Computed values

DFT-PBEsol gives Nb substituting for Zr in ZrTi2N3 (space group P-3m1) (1 in 4) a substitution energy of 1.22 eV. PET-OMat-S (machine-learned potential) predicts that a neutral Sc-on-Al antisite (Sc_Al) (site 1 of 2) in ordered Sc0.625Al0.375N (space group Cmm2, #35) (32-atom host supercell, chemical potentials taken from the elemental phases) has a defect formation energy of -1.46 eV. HSEsol predicts that I substituting for Se (site 2 of 3) in a sheet of W2Mo2S5Se3 (11.1% I) (remark: doubtful) has a calculated widest gap near the Fermi level of 1.122 eV. PBEsol+SOC gives RhPt (space group R-3m, #166) a density of states within about 0.4 eV of the Fermi level of 1.486 states/eV per atom. MS2 gives NiClI (space group R3m) a net moment of 0.67 μB/atom. PBE+D3(BJ) gives ordered SnS1.5Se0.5 (space group C2/m, #12) a volume of 23.5 Å³/atom. r2SCAN+rVV10 gives an ultrathin sheet of MoReSe4 (space group Cm, #8) (number of layers: 1) a work function of 4.50 eV. r2SCAN+D3(BJ) predicts that a (0001) slab of Te (ca. 12 Å thick, outermost tellurium exchanged for sulfur) (remark: doubtful) has a density of states within about 0.2 eV of the Fermi level of 0.080 states/eV per atom. PBE+D3(BJ) predicts that ordered In0.75Ga0.25Se (space group P3m1, #156) has a calculated widest gap near the Fermi level of 0.359 eV and a calculated gap between filled and empty levels of 0.359 eV. DFT-PBE gives the (100) face of Y2Sc2InN5 (space group C2/m, #12) (film thickness 19.2 Å) a work function of 3.12 eV. As measured, AgCl (Fm-3m) has a = 5.55 Å (cubic) and a density of 5.55 g/cm³ (cerargyrite, 298 K). DFT-PBEsol predicts that rock salt AgCl (space group Fm-3m, #225) has a lattice constant a of 5.447 Å, a density of 5.889 g/cm³, a mean distance to the nearest neighbour of 2.724 Å and a shortest distance between two atoms of 2.724 Å. DFT-HSE06 predicts that the (110) face of zinc blende HfC (space group F-43m, #216) (film thickness 7.1 Å) has a calculated band gap of 0.98 eV. DFT-HSE06 predicts that the (001) surface of Nb2HfO6 (space group P42/mnm) (4.5 Å film) has a calculated band gap of 2.99 eV. r2SCAN+D3(BJ)-ATM predicts that the (010) face of ordered NbAs0.5P0.5 (space group Pc, #7) (film thickness 9.6 Å) has an ionization energy of 4.02 eV. HSE06@PBE gives an ultrathin sheet of Hf3S5Te (space group R3, #146) (number of layers: 1) a calculated band gap of 1.64 eV. MACE-MPA-0 (machine-learned potential) predicts that the (010) face of HfZr2N3 (space group Immm, #71) (film thickness 6.8 Å) has a surface energy of 1.44 J/m2. DFT-r2SCAN predicts that tetragonal SrC2 (space group I4/mmm, #139) has a calculated widest gap near the Fermi level of 2.004 eV and a calculated gap between filled and empty levels of 2.004 eV. DFT-PBEsol gives ordered ZnTe0.75Se0.25 (space group Amm2, #38) a bulk modulus of 53 GPa. DFT-PBE predicts that the neutral Ba vacancy (V_Ba) in LiBaF3 (space group Pm-3m, #221) (40-atom supercell) has a net spin moment of the cell of 2 μB and a largest spin moment on one atom of 0.080 μB. DFT-PBEsol predicts that the (101) face of SrCo2As2 (space group I4/mmm, #139) (film thickness 11.1 Å) has a mean distance to the nearest neighbour of 2.421 Å, a distance between the film's outermost nuclei of 10.05 Å and a shortest distance between two atoms of 2.191 Å. DFT (LDA) gives the neutral Nb vacancy (Vac_Nb) in VNbS4 (space group P-6m2, #187) (24-atom host supercell, chemical potentials taken from the elemental phases) (remark: doubtful: it includes the strain energy of another functional's geometry) a defect formation energy of 5.83 eV. EAM (force field) predicts that NiAl3 (space group C2/m, #12) has a volume of 13.9 Å³/atom. DFT-PBEsol gives the (010) face of Ti2HfCN2 (space group Imm2, #44) (film thickness 8.7 Å) a mean distance to the nearest neighbour of 2.077 Å, a distance between the film's outermost nuclei of 6.615 Å and a shortest distance between two atoms of 1.989 Å. PBE+D3(BJ) predicts that a P substitutional on Se (P_Se) in ZrSn2S5Se (space group P3m1, #156) (1 in every 4 substituted) (remark: doubtful: the moment doesn't fit the electron count, so bands are partly filled on this k-mesh) has a net spin moment of the cell of 0.778 μB and a largest spin moment on one atom of 0.206 μB. GFN1-xTB (tight binding) predicts that a neutral H interstitial in Ge2Si3 (space group R-3m) (30-atom cell) has a calculated widest gap near the Fermi level of 0.376 eV and a calculated gap between filled and empty levels of 0.000 eV. DFT (LDA) predicts that an ultrathin sheet of AgP2VSe6 (space group C2, #5) (number of layers: 1) has a largest spin moment on one atom of 2.273 μB. DFT-PBE predicts that an ultrathin sheet of ReSSe (remark: doubtful) has a work function of 4.09 eV. DFT-PBE gives the neutral Si vacancy (V_Si) (site 2 of 2) in ordered Ge0.5Si2.5N4 (space group I-4, #82) (28-atom supercell) a net spin moment of the cell of 4 μB and a largest spin moment on one atom of 0.436 μB. DFT (LDA) predicts that the (10-10) face of LiBaBi (space group P-62m, #189) (film thickness 7.3 Å) has a calculated band gap of 0.38 eV. DFT (LDA) gives MnVO3 (space group R3c, #161) (remark: doubtful: it includes the strain energy of another functional's geometry) an energy of formation of -2.24 eV/atom. Measurements on ZrMo2O8 (C2/c) find a volume of 13.00 Å³/atom (diffraction). PBE+D3(BJ) gives ZrMo2O8 (space group P-3m1, #164) a volume of 16.1 Å³/atom. DFT-PBEsol gives the (010) surface of CoPtSi2 (space group Pmc21) (11.8 Å film) a work function of 4.79 eV.